[DFT (PBEsol)] SrHfSb4 (space group Aem2), Sc substituting for Hf, 1 in 4 (remark: doubtful: it includes the strain energy of another functional's geometry): substitution energy E_sub = -0.9 eV
[optB88-vdW] NbMo3Se8 (niobium molybdenum selenide) (space group #25): theoretical energy gap = 0.0 eV
[r2SCAN+rVV10] GeBiSbSe4 (space group #160): theoretical minimum direct band gap = 0.470 eV
[revPBE] W2Mo2SeS3Te4, 2D sheet (remark: doubtful): conduction band minimum below the vacuum level = 4.5 eV
[HSEsol] ordered Zr0.5Ti0.5O2 (space group #119): theoretical minimum direct band gap = 3.872 eV; vs experiment: Zr0.5Ti0.5O2 (alloy, Pbcn): band gap = 3.65 eV (diffuse reflectance at room temperature)
[DFT (PBE)] (010) magnesium silicon arsenide surface (space group #33), film 4.2 angstroms in thickness: IP = 5.5 eV
[DFT (PBE)] CrAl3O6 (chromium aluminum oxide) (space group #146), cadmium atom occupying an aluminum lattice site (CdAl) (site 2 of 3), 1 in every 12 substituted: lattice parameter a = 4.915 Å, cell length c = 13.39 Å, average distance from the impurity site to the 6 nearest atoms = 2.234 Å, relative variation of the volume per atom = 3.052 %
[DFT (PBE)] (110) half-Heusler LuPtBi surface, film 9.2 angstroms in thickness (remark: doubtful: the gap is so narrow that the bands may be crossed or inverted): theoretical energy gap = 0.1 eV
[DFT (LDA)] CoPd5I2 (cobalt palladium iodide) (space group #139): density of states N(E) averaged over approximately EF ± 0.2 eV = 1.404 states/eV per atom, near-EF spin polarization = -55.05 %, maximum spin magnetic moment on a single atom = 2.291 μ_B
[DFT (LDA)] ordered SnS0.5Se1.5 (space group #7), 2D sheet, N = 2 layers (remark: doubtful): conduction band minimum below the vacuum level = 5.5 eV
[r2SCAN+SOC] HfZrN (hafnium zirconium nitride) (space group #31), neutral hafnium-site vacancy (VHf), supercell of 24 atoms: density of states N(E) averaged over approximately EF ± 0.4 eV = 0.515 states/eV per atom
[DFT (LDA)] aluminium arsenide (space group #119), neutral aluminum self-interstitial (Al_i), Al-rich chemical potentials, 32 atoms per supercell, biaxial ε∥ = -1% in (001) (remark: doubtful: it includes the strain energy of another functional's geometry): formation enthalpy = 3.4 eV
[PET-OMat-S (machine-learned potential)] titanium (space group #225): modulus of rigidity (Hill average) = 34.32 GPa, VRH-averaged elastic modulus E = 90.83 GPa, c11 = 116.2 GPa, c12 = 70.32 GPa, c44 = 44.94 GPa, Poisson's ratio νH in the Hill approximation = 0.323; vs experiment: Ti (P63/mmc): shear modulus = 44 GPa, Young's modulus = 120 GPa (polycrystal, 99.4 wt.% purity); Ti (hcp, P63/mmc): Poisson's ratio = 0.321
[SCAN] Ga3Al2As5 (space group Cm), Cd substituting for Ga (site 1 of 3), 1 in 9 (remark: doubtful: it includes the strain energy of another functional's geometry): substitution energy E_sub = 1.1 eV
[DFT (PBEsol)] hafnium silicon telluride, 2D sheet, in-plane strain εxx = εyy = +0.5% (remark: doubtful): density of states N(E) averaged over approximately EF ± 0.4 eV = 0.273 states/eV per atom
[DFT (PBE)] LiSbSn2O6 (space group #146), neutral lithium-on-tin antisite defect (LiSn) (site 1 of 2), supercell of 30 atoms: average outward relaxation of the first-neighbor shell around the defect = 0.199 Å, largest host-atom relaxation distance = 0.844 Å
[PW91] Ru-Fe-Ni compound RuFe2Ni (space group #123), (110) surface, film 8.4 angstroms in thickness (remark: doubtful: the cells may differ in a second way, such as a distortion that only some of them made, so their differences needn't come from the stated change): density of states N(E) averaged over approximately EF ± 0.2 eV = 1.336 states/eV per atom, near-EF spin polarization = -10.44 %, maximum spin magnetic moment on a single atom = 2.696 μ_B
[DFT (r2SCAN)] dhcp Pd (space group P63/mmc), neutral Pd vacancy (site 2 of 2), 36-atom cell: average outward relaxation of the first-neighbor shell around the defect = -0.051 Å, largest host-atom relaxation distance = 0.054 Å
[RPBE] (110) ordered NiGe0.5Si0.5 surface (space group #25), film 9.1 angstroms in thickness: workfunction = 4.5 eV
[DFT (PBEsol)] Hf-W-Ni compound HfWNi4, thin (100)-oriented layer, ~8 Å thick ({001} of the parent tetragonal lattice), outermost Ni replaced by Fe: density of states N(E) averaged over approximately EF ± 0.2 eV = 0.966 states/eV per atom, near-EF spin polarization = -16.71 %, maximum spin magnetic moment on a single atom = 2.004 μ_B
[PBE0] scandium orthoaluminate (space group #161): theoretical energy gap = 7.5 eV
[PET-MAD-S 1.6 (machine-learned potential)] cubic CsHgCl3: vL (polycrystal) = 3.214 km/s, transverse sound velocity vt of the polycrystalline aggregate = 1.694 km/s, θD from elastic constants = 181.0 K
[DFT (PBE)] CdSb2 (cadmium antimonide) (space group #33): theoretical energy gap = 0.5 eV
[DFT (PBEsol)] Pt-Cu-Al compound PtCuAl4 (space group #97), neutral aluminum-site vacancy (VAl), 24-site supercell, all Δμ = 0 relative to the elemental phases: formation enthalpy = 1.6 eV